First-principles data

triclinic ZrMo$_{6}$S$_{8}$ (space group P-1) was studied in r2SCAN, where its computed band gap equals 0.5 eV.

Within r2SCAN+rVV10, trigonal CsNaSn$_{2}$Sb$_{2}$ (space group P3m1) is found to have a computed band gap of 0.3 eV.

Within DD-r2SCANH with spin-orbit coupling, NbOCl2 (space group C2) is found to have a computed band gap of 2.5 eV.

Within r2SCAN, FeCo4Ni2CuB4 (space group Pm) is found to have a computed band gap of 0.0 eV.

Within G0W0 with spin-orbit coupling, tetragonal ordered Mg$_{0.5}$Zn$_{0.5}$O (space group P4/nmm) is found to have a computed band gap of 4.5 eV. In the lab, Mg0.5Zn0.5O (alloy) shows a band gap of 4.5 eV (film, metastable solid solution).

Within HSE06, orthorhombic Au$_{2}$InAlTe$_{4}$ (space group I222) is found to have a computed band gap of 1.6 eV.

Within HSEsol, monoclinic Hg$_{2}$WO$_{4}$ (mercurous tungstate) (space group C2/c) is found to have a computed band gap of 3.0 eV.

Within HSE06, CuZn2GaS4 (space group I-4) is found to have a computed band gap of 2.6 eV.

pyrochlore indium disilicate was studied in HSE06, where its computed band gap equals 3.7 eV.

Within HSE06, monoclinic SrMg$_{3}$Al$_{2}$Si$_{2}$O$_{10}$F$_{2}$ (space group C2) is found to have a computed band gap of 6.9 eV.

Within HSE06, cubic CaIn$_{2}$O$_{4}$ (calcium indate) (space group Fd-3m) is found to have a computed band gap of 3.6 eV. As measured, CaIn2O4 (orthorhombic, Pnma) has a band gap of 3.88 eV (powder, diffuse reflectance).

HfO2 (space group Pca21) was studied in r2SCAN, where its computed band gap equals 4.9 eV. Experiment gives HfO2 (phase not stated) a band gap of 5.6 eV (approximate, gate dielectric).